FeRuO4 (P21/c) by HSE06 => calculated smallest valence-to-conduction band separation at the same k-point 1.78 eV, volumetric mass density 5.86 g/cm3
CaLa2ZrO6 (R3) by HSE06 => calculated smallest valence-to-conduction band separation at the same k-point 6.13 eV
PdSCl (C2/m) by HSE06 => calculated smallest valence-to-conduction band separation at the same k-point 2.13 eV
orthorhombic Ba2 Ga1 Te5 Y1 (Cmc2$_{1}$, no. 36) by PBE => calculated smallest valence-to-conduction band separation at the same k-point 0.47 eV [observed: band gap = 1.08 eV (powder, diffuse reflectance)]